Simulation summary

SnGe2Te3 (space group P2_1/m, no. 11); r2SCAN+rVV10 (remark: doubtful: the gap is so narrow that the bands may be crossed or inverted); theoretical smallest direct gap 0.029 eV
Cr2Mn (space group C2/m, no. 12); PET-OMat-S (machine-learned potential); volume 11.4 Å³/atom
Ge (germanium) (space group P4_32_12, no. 96), -1.5% equibiaxial strain in (100); PET-OMat-S (machine-learned potential); volume 21.1 Å³/atom; vs experiment: unstrained Ge (P43212): volume 20.45 Å³/atom (diffraction)
CS2 (carbon disulfide) (space group P4_2/mnm, no. 136); DD-RSH-CAM; theoretical band gap 5.12 eV
Ru2FeAl (space group Fm-3m, no. 225); r²SCAN (remark: not the ground state); lowest optical phonon at the zone centre (negative if imaginary) 207.7 cm⁻¹
V5AuC2 (space group Immm, no. 71); r2SCAN+SOC (remark: doubtful: it includes the strain energy of another functional's geometry); energy of formation -0.44 eV/atom
Ti3MoRu2 (space group P4/mmm); GGA-PBEsol; volume 14.5 Å³/atom
RbKCdTe (space group F-43m, no. 216); r²SCAN; bulk modulus 15 GPa